| formula | space group | theory | remark | computed band gap [eV] | expt. |
|---|---|---|---|---|---|
| α-Al$_{2}$O$_{3}$ | R$\bar{3}$c | evGW0 | - | 9.97 | band gap = 8.8 eV (α, direct) |
| CdGaAlTe4 | I-4 | G0W0 with spin-orbit coupling | - | 2.13 | - |
| orthorhombic BaZrTe$_{3}$ | Pnma | HSE | - | 0.29 | - |
| Ho2Ru3Ge5 | Ibam | r²SCAN | 4f levels left out | 0.00 | - |
| rhombohedral Sb1 Si1 Te3 | R$\bar{3}$, #148 | HSE | - | 0.92 | band gap = 0.6 eV (powder, optical absorption edge) |
| tetragonal ordered SrBr$_{1.6}$Cl$_{0.4}$ | P4/n | HSE | - | 5.70 | - |
| ZrNi15Sn4 | P4/mmm | r²SCAN | - | 0.00 | - |
| kesterite-type Cu$_{2}$ZnGeTe$_{4}$ | - | HSE06+D3 | - | 0.72 | - |
| ErTaO4 | C2/c | HSE | 4f levels left out | 5.75 | - |
| orthorhombic SbHPOCl$_{3}$F$_{6}$ | Pnma | HSE | - | 6.70 | - |
| hexagonal PrMgGa | P$\bar{6}$2m | r²SCAN | 4f levels left out | 0.00 | - |
| hexagonal TaCu$_{2}$ | P6/mmm | r²SCAN | - | 0.00 | - |
| K2NaGaAs2 | Ibam | r²SCAN | - | 1.41 | - |
| Cu2InAlS4 | I-4 | HSE | - | 2.07 | - |
| cubic Cs$_{2}$Pb$_{2}$O$_{3}$ | I2$_{1}$3 | HSE | - | 2.46 | - |
| orthorhombic Ba$_{4}$FeNbO$_{8}$ | Cmmm | HSE | - | 2.96 | - |
| trigonal SrCd$_{2}$Cl$_{6}$ | P$\bar{3}$1m | HSE | - | 5.30 | - |
| orthorhombic Ca$_{2}$HfO$_{4}$ | Pbam | GW (G₀W₀@r2SCAN) | - | 6.27 | - |
| tetragonal Sr$_{3}$Ta$_{2}$O$_{7}$ | I4/mmm | HSE | - | 0.00 | - |
| triclinic Fe$_{4}$Ti$_{2}$O$_{9}$ | P1 | HSE | - | 1.10 | - |
| ferroelectric RbH$_{2}$PO$_{4}$ | Fdd2 | HSE | - | 7.16 | - |
| Tl2TeS3 | Pnma | HSE | - | 1.71 | smallest direct gap = 1.61 eV (UV/Vis/NIR absorption) |
| cubic Li$_{2}$TlBi | Fm$\bar{3}$m | HSE | - | 0.00 | - |
| trigonal CaCd$_{2}$P$_{2}$ | P$\bar{3}$m1 | HSE | - | 1.65 | band gap = 1.58 eV (powder, photoluminescence) |